Computed values

Q: What does r2SCAN give for RuCoS<sub>4</sub> in #14?
A: The bulk modulus K is 141 GPa.

Q: What does PBEsol give for the GaNi<sub>6</sub>Ti(1 1 3) surface in #123 (without spin polarization)?
A: The work function Φ is 4.8 eV.

Task: estimate the r2SCAN result for the Li<sub>2</sub>Se<sub>2</sub>(0 0 1) surface in #2.
Answer: surface energy σ 0.2 J/m2

Q: What does r2SCAN give for Ti<sub>2</sub>GeO<sub>6</sub> in #162?
A: The enthalpy of formation is -2.7 eV/atom.

Q: What does r2SCAN give for Ba<sub>2</sub>S<sub>3</sub> in #14?
A: The volume per atom is 31 Å³/atom.

Task: estimate the HSE06 result for spinel Rh<sub>2</sub>CdO<sub>4</sub>.
Answer: calculated minimum direct energy gap 2.75 eV

Task: estimate the r2SCAN result for La3BiS6 in P21/m.
Answer: bulk modulus K 73 GPa

Q: What does r2SCAN+U give for Mn<sub>4</sub>CaO<sub>8</sub> in #2?
A: The volume per atom is 13 Å³/atom.

Task: estimate the Boltzmann equation in the hybrid HSE06 result for Hf<sub>2</sub>Lu<sub>2</sub>O<sub>7</sub> in #12.
Answer: off-diagonal fraction κ<sub>OD</sub>/κ<sub>L</sub> at room temperature from phonon Boltzmann transport at the HSE06 level 5.64 %, max-to-min anisotropy ratio of the phonon thermal conductivity at room temperature from HSE06 BTE calculations 1.09, lowest principal lattice thermal conductivity κ<sub>lat</sub> at room temperature with the HSE06 hybrid functional 5.33 W/m-K, HSE06 mean relative line width of the phonon modes at room temperature from the Peierls-Boltzmann equation 3.08 % and average lattice thermal conductivity at room temperature from the Boltzmann transport equation (HSE06) 5.51 W/m-K

Q: What does Boltzmann equation in the hybrid HSE06 give for Ga<sub>2</sub>Ca<sub>3</sub>P<sub>4</sub> in #15?
A: The off-diagonal fraction κ<sub>OD</sub>/κ<sub>L</sub> at room temperature from phonon Boltzmann transport at the HSE06 level is 14.81 %, the max-to-min anisotropy ratio of the phonon thermal conductivity at room temperature from HSE06 BTE calculations is 1.31, the smallest principal value of the HSE06 BTE lattice thermal conductivity tensor at room temperature is 1.63 W/m-K, the HSE06 mean relative line width of the phonon modes at room temperature from the Peierls-Boltzmann equation is 2.92 % and the κ<sub>l</sub>,avg (HSE06, T = 300 K) is 1.97 W/m-K.

Task: estimate the r2SCAN result for the (201) surface of Y3Pt4Ge6 in P21/m.
Answer: surface energy σ 1.2 J/m2

Task: estimate the r2SCAN result for fluoborite (Mg<sub>3</sub>BO<sub>3</sub>F<sub>3</sub>).
Answer: r2SCAN-BTE phonon thermal conductivity at room temperature, maximised over all directions 21.87 W/m-K

Task: estimate the r2SCAN, without spin-orbit coupling, over all directions result for BiRhO3 in Pnma.
Answer: electron effective mass 1.99 m_e

Task: estimate the r2SCAN result for kappa-FeMo<sub>4</sub>Hf<sub>9</sub>.
Answer: product of bulk resistivity and electron mean free path 23.3 10⁻¹⁶ Ω m², ρλ figure of merit along the optimum axis 15.5 10⁻¹⁶ Ω m², product of bulk resistivity and mean free path along the least favourable axis 31.0 10⁻¹⁶ Ω m² and signed spin polarisation of the current (majority +, minority −) -2 %

Q: What does an optimally tuned hybrid with spin-orbit coupling give for SnCa<sub>2</sub>O<sub>4</sub> in #55?
A: The calculated band gap is 5.3 eV.
In the lab, it shows a band gap of 5.05 eV.

Task: estimate the r2SCAN result for InZnPSe in #160.
Answer: calculated band gap 1.3 eV

Q: What does r2SCAN+rVV10 give for LaTe in #194?
A: The calculated band gap is 0.0 eV.
Experimentally, LaTe (NaCl type, Fm-3m) has a band gap of 0 eV (a metal, no gap).

Q: What does r2SCAN+rVV10 give for PdAgNaSe<sub>2</sub> in #36?
A: The enthalpy of formation is -0.6 eV/atom.

Task: estimate the PBEsol result for ZnCa<sub>3</sub> in #63.
Answer: net magnetic moment μ 0.0 μB/atom

Task: estimate the HSE06 result for Nb<sub>2</sub>Ca<sub>3</sub>O<sub>8</sub> in #64.
Answer: calculated band gap 6.2 eV

Task: estimate the r2SCAN result for the Al<sub>2</sub>C<sub>3</sub>N<sub>6</sub>(01-12) surface in #167.
Answer: surface energy σ 0.5 J/m2

Task: estimate the r2SCAN's bands fitted to HSE06's (without spin-orbit coupling) result for ZrCuSiAs-type ZnLaAsO in #129 (temperature: 300, bands: hse06, carriers: electrons, doping: 19).
Answer: input band gap at the HSE06 level 1.32 eV

Task: estimate the r2SCAN result for PtScLa in #129.
Answer: crystallographic density D<sub>x</sub> 8.40 g/cm³, E<sub>hull</sub> (compound itself excluded from the hull) -7 meV atom⁻¹ and Fermi-level density of states 1.06 per eV per atom

Task: estimate the r2SCAN result for BaTeO<sub>4</sub> in #14.
Answer: net magnetic moment μ 0.0 μB/atom

Q: What does r2SCAN give for LuBa<sub>2</sub>O<sub>4</sub> in #139?
A: The net magnetic moment μ is 0.1 μB/atom.

Q: What does HSE06 with spin-orbit coupling give for SrO<sub>2</sub> in #71?
A: The E<sub>inv</sub> (HSE06, negative for inverted bands) is 4.55 eV, the SOC-included electronic gap at the HSE06 level is 4.19 eV and the HSE06 topological band gap is 0.00 eV.

Task: estimate the G₀W₀@r2SCAN (with r2SCAN's spin-orbit coupling added) result for Ga4TeSe3 in P63mc.
Answer: minimum vertical band gap from one-shot GW with spin-orbit coupling 1.52 eV and calculated G₀W₀+SOC gap difference E<sub>g</sub>(direct) − E<sub>g</sub>(fundamental) 0.00 eV

Task: estimate the PBEsol result for K3In4Bi4 in Immm.
Answer: 300 K nanowire resistivity for a square cross section 8 nm on a side 75.9 uOhm cm

Q: What does r2SCAN give for the GaHf<sub>2</sub>Sb<sub>3</sub>(0 0 1) surface in #115?
A: The work function Φ is 4.8 eV.

Q: What does r2SCAN give for the ZnMg<sub>2</sub>P<sub>2</sub>(0001) surface in #156?
A: The surface energy σ is 0.7 J/m2.

Q: What does r2SCAN+rVV10 give for the orthorhombic TeF<sub>6</sub>(2 1 1) surface?
A: The surface energy σ is 0.1 J/m2.

Task: estimate the r2SCAN+rVV10 result for PbO in #63.
Answer: volume per atom 19 Å³/atom
Experimentally, PbO (P4/nmm) has a volume of 19.88 Å³/atom (300 K, diffraction).